DFT results

| Crystal | Space group | Functional | Result | experiment |
|---|---|---|---|---|
| RbCuTiSe₂S | Cmcm | HSE06 hybrid DFT | calculated smallest direct gap 0.40 eV; bandgap calculated with spin–orbit coupling (SOC) 0.38 eV; calculated direct band gap with SOC 0.38 eV | - |
| Tl₃Ca₂OsO₆ | C2/m | HSE06 hybrid DFT | calculated smallest direct gap 1.20 eV | - |
| Y₄O₄Se₃ | Amm2 | HSE06 hybrid DFT | calculated smallest direct gap 2.01 eV; bandgap calculated with spin–orbit coupling (SOC) 2.01 eV | - |
| LuCu₂O₄ | C2/c | HSE06 hybrid DFT | calculated smallest direct gap 1.88 eV | - |
| MgV₂O₅ | Cmcm | HSE06 hybrid DFT | calculated smallest direct gap 3.87 eV | - |
| ZnF₆ | P-1 | HSE06 hybrid DFT | calculated smallest direct gap 3.70 eV; bandgap calculated with spin–orbit coupling (SOC) 3.70 eV | - |
| PtSnSe₄ | C2/m | HSE06 hybrid DFT | calculated smallest direct gap 1.63 eV; bandgap calculated with spin–orbit coupling (SOC) 0.99 eV; calculated direct band gap with SOC 1.58 eV | - |
| LaTiO2N | I212121 | HSE06 hybrid DFT | calculated smallest direct gap 2.32 eV; bandgap calculated with spin–orbit coupling (SOC) 2.28 eV | - |
| Ir(SH)S | P2₁/m | HSE06 hybrid DFT | calculated smallest direct gap 2.48 eV; bandgap calculated with spin–orbit coupling (SOC) 2.35 eV; calculated direct band gap with SOC 2.49 eV | - |
| C₈H₈O₄W | Aea2 | HSE06 hybrid DFT | calculated smallest direct gap 4.15 eV; bandgap calculated with spin–orbit coupling (SOC) 4.03 eV; calculated direct band gap with SOC 4.03 eV | - |
| TlNiCoCl6 | P312 | HSE06 hybrid DFT | calculated smallest direct gap 2.57 eV; bandgap calculated with spin–orbit coupling (SOC) 2.44 eV | - |
| Nb₂PS₁₀ | P2₁2₁2 | r²SCAN+rVV10 | calculated smallest direct gap 1.71 eV | - |
| C9H9N5O3 | Cc | HSE06 hybrid DFT | calculated smallest direct gap 3.62 eV; bandgap calculated with spin–orbit coupling (SOC) 3.61 eV | - |
| AgAsSe₃F₆ | C2/m | HSE06 hybrid DFT | calculated smallest direct gap 2.77 eV; bandgap calculated with spin–orbit coupling (SOC) 2.71 eV | - |
| K3NbO(PO4)2 | P21/c | HSE06 hybrid DFT | calculated smallest direct gap 4.69 eV; bandgap calculated with spin–orbit coupling (SOC) 4.69 eV | - |
| bismuth iron oxide | P4mm | HSE06 hybrid DFT | calculated smallest direct gap 3.21 eV; bandgap calculated with spin–orbit coupling (SOC) 2.47 eV | - |
| Na₃ScSi₂O₇ | Pnma | HSE06 hybrid DFT | calculated smallest direct gap 5.50 eV; bandgap calculated with spin–orbit coupling (SOC) 5.50 eV | - |
| ScGaO₃ | R-3 | HSE06 hybrid DFT | calculated smallest direct gap 6.29 eV; bandgap calculated with spin–orbit coupling (SOC) 6.20 eV | - |
| MgCd₂TeO₆ | P2₁/c | r2SCAN meta-GGA | calculated smallest direct gap 2.33 eV; bandgap calculated with spin–orbit coupling (SOC) 2.33 eV | - |
| hexagonal perovskite Ba₅Nb₄O₁₅ | - | HSE06 hybrid DFT | calculated smallest direct gap 4.18 eV; bandgap calculated with spin–orbit coupling (SOC) 4.14 eV | smallest direct gap 3.9 eV (powder, diffuse reflectance), band gap 3.85 eV (layered perovskite) |
| SnSe₅ | C2/m | HSE06 hybrid DFT | calculated smallest direct gap 1.30 eV; bandgap calculated with spin–orbit coupling (SOC) 0.77 eV; calculated direct band gap with SOC 1.30 eV | - |
| Lu₂WO₆ | P2/c | GW (G₀W₀@r²SCAN) | calculated smallest direct gap 5.18 eV; renormalisation factor Z at the valence-band maximum 0.77; renormalisation factor Z at the conduction-band minimum 0.80; bandgap calculated with spin–orbit coupling (SOC) 5.02 eV; calculated direct band gap with SOC 5.02 eV | - |
| Bi₃O₄F | C2 | HSE06 hybrid DFT | calculated smallest direct gap 3.63 eV; bandgap calculated with spin–orbit coupling (SOC) 3.30 eV; calculated direct band gap with SOC 3.33 eV | - |
| IrAsBr2 | P3m1 | HSE06 hybrid DFT | calculated smallest direct gap 2.81 eV; bandgap calculated with spin–orbit coupling (SOC) 2.09 eV; calculated direct band gap with SOC 2.55 eV | - |